Computed values

formula	space group	system	functional	average volume per atom [Å³ per atom]	experiment
CH₅NO₂	Pc, #7	-	r2SCAN+D3(BJ)	8	-
Ga₇As₆N	I4̄m2, #119	-	PET-MAD-S 1.6+D3(BJ) (machine-learned potential)	20	-
Mg₂CdZnSe₄	Cm, #8	-	MACE-MPA-0 (machine-learned potential)	27	-
Zn2YSi2	P4/mmm	-	SCAN	17	-
ScZr₃N	Pm3̄m, #221	-	OFR2	19	-
LiCd2GaTe4	I-42m	at 1.5 GPa	r2SCAN	31	-
V₃C₂	R3̄c, #167	-	LDA	10	-
PdNi₂Ge₄	R3̄m, #166	(0001) plane strained biaxially by +1.5%	GAM	16	-
KAgZrF₆	P312, #149	-	PBEsol	19	-
ReCrB₂	Amm2, #38	-	r2SCAN	9	-
Nb₂V₄N₃	C2, #5	-	N12	11	-
Ga4AlP5	Imm2	-	GFN1-xTB (tight binding)	22	-
alpha-GeTe	R3m	-0.5% uniaxial strain along [1-100]	HSE06	28	unstrained GeTe (Fm-3m): volume 27.16 Å³/atom (diffraction)
delafossite PdCoO₂	-	(0001) plane strained biaxially by -1.2%	PET-MAD-S 1.6 (machine-learned potential)	10	-
MgHfIrAl	F4̄3m, #216	-	MS0	16	-
TaRu₅Si₄	P4/mmm, #123	(110) plane strained biaxially by +1.5%	HSE06	13	-
HfTaNbMo₃	Cmm2, #35	-	HSE03	17	-
NbP₄	C2/c, #15	-	r2SCAN	17	-
Ta2CrFe	Fm-3m	+1% biaxial strain in the (001) plane	HSE06	14	-
MoP	P-6m2	+0.5% biaxial strain in the (0001) plane	MS2	14	unstrained MoP (P-6m2): volume 14.35 Å³/atom (diffraction)
CdZnAl₃InO₈	Cm, #8	-	LDA	11	-
SnSi₃	P4̄m2, #115	pressure: 0.5 GPa	PET-MAD-S 1.6 (machine-learned potential)	23	-
Heusler FeCo2Ge	Fm-3m	+2.4% uniaxial strain along [110]	r2SCAN	12	-
TiTa₂Mo	F4̄3m, #216	-	HSE06	17	-
Cd₃MgS₄	Amm2, #38	-	PBEsol	24	-
CaCo2Si2	I4/mmm	-1.2% biaxial strain in the (001) plane	PET-MAD-S 1.6 (machine-learned potential)	15	-
cubic Sr2Si	Fm-3m	+0.8% biaxial strain in the (001) plane	vdW-DF-cx	36	unstrained Sr2Si (Pnma): volume 33.35 Å³/atom (diffraction)
ZrS₂	P6₃mc, #186	uniaxially strained by +1.2% along [0001]	rev-vdW-DF2	23	-
Zr₃Pt₄Sb₄	I4̄2m, #121	-	PBEsol	23	-
TiNbVBi	I4/mmm, #139	(100) plane strained biaxially by +0.5%	PBEsol	18	-
LaTi₂PdAu	I4mm, #107	-	r2SCAN	22	-
Fe₂Pd₃Ni	C2/m, #12	-	PET-OMat-S (machine-learned potential)	13	-